First-principles data

Q: What does rev-vdW-DF2 give for Cs2PoI6 (space group Fm-3m) (+4.5% biaxial strain parallel to (110))?
A: The cell volume per atom is 49 Å³/atom.
In experiments on unstrained Cs2PoI6 (Fm-3m), the volume is 45.52 Å³/atom (diffraction).

Task: estimate the r²SCAN result for GeSiC (space group P-3m1).
Answer: density of states N(E) averaged over approximately EF ± 0.2 eV 0.164 states/eV per atom

Task: estimate the r²SCAN result for MgCo6GaC2 (space group Fm-3m) ([111] axis strained uniaxially by -1.5%).
Answer: net magnetic moment μ 0.5 Bohr magnetons per atom

Q: What does HSE give for ordered Ba2.5Sr0.5Ti2O7 (space group Amm2) (+1% uniaxial deformation along [001], cell otherwise fixed)?
A: The calculated smallest valence-to-conduction band gap at the same k-point is 3.365 eV.

Task: estimate the r²SCAN result for CuAlTe2 (space group Ama2).
Answer: cell volume per atom 27 Å³/atom

Task: estimate the TM result for In3BN2P2 (space group P3m1) (at 1.5 GPa).
Answer: calculated bandgap energy 0.0 eV

Q: What does SCAN+rVV10 give for AuCuFe2O4 (space group P-6m2) (same cell size and shape as AgCuFe2O4) (remark: doubtful: a control may not isolate what it is meant to, or may not be quite as described)?
A: The density of states N(E) averaged over approximately EF ± 0.2 eV is 0.327 states/eV per atom, the spin polarization near EF is -53.66 % and the largest on-site spin moment is 4.055 μ_B.

Task: estimate the HSE result for AgAlSe2O8 (space group C2/m) (at 6 GPa).
Answer: longest Ag bond length in the first coordination shell 2.484 Å and relative change in volume ΔV/V0 -13.58 %

Task: estimate the HSE result for Ag2CdSiTe4 (space group I-4).
Answer: calculated bandgap energy 1.5 eV

Task: estimate the SevenNet-0 (machine-learned potential) result for Lu2Zr2S7 (space group Fd-3m) (same cell size and shape as La2Zr2S7).
Answer: longitudinal acoustic velocity (polycrystalline average) 4.259 km/s, transverse elastic wave velocity in the polycrystal 2.089 km/s and ΘD (elastic) 238.7 K

Task: estimate the GW (G0W0@PBE) result for YOF (space group R-3m) (same cell size and shape as BiOF).
Answer: calculated smallest valence-to-conduction band gap at the same k-point 6.313 eV

Task: estimate the SevenNet-0 (machine-learned potential) result for Y4Ru4Ga (space group C2/m) (same cell size and shape as Y4Co4Ga).
Answer: bulk modulus K 144 GPa

Task: estimate the r²SCAN result for Ru4Cu (space group I4/m).
Answer: density of states N(E) averaged over approximately EF ± 0.2 eV 1.219 states/eV per atom

Task: estimate the MS-PBEl result for Hf2NbSe3Te3 (space group P3m1) (+2% (0001) biaxial strain, out-of-plane dimension fixed).
Answer: density of states N(E) averaged over approximately EF ± 0.2 eV 0.443 states/eV per atom

Task: estimate the MS-PBEl result for ordered Hf0.5Ti0.5MoN (space group Pm) (strained +6.75% in shear between [001] and [010]).
Answer: density of states N(E) averaged over approximately EF ± 0.2 eV 0.446 states/eV per atom, strain energy Es 28.81 meV/atom and shearing stress 10.59 GPa

Q: What does GW (G0W0@HSE06) give for Ba4Zn2PNAs2 (space group Pm) (-1.5% biaxial strain in the (001) plane, other dimensions held)?
A: The calculated smallest valence-to-conduction band gap at the same k-point is 1.254 eV.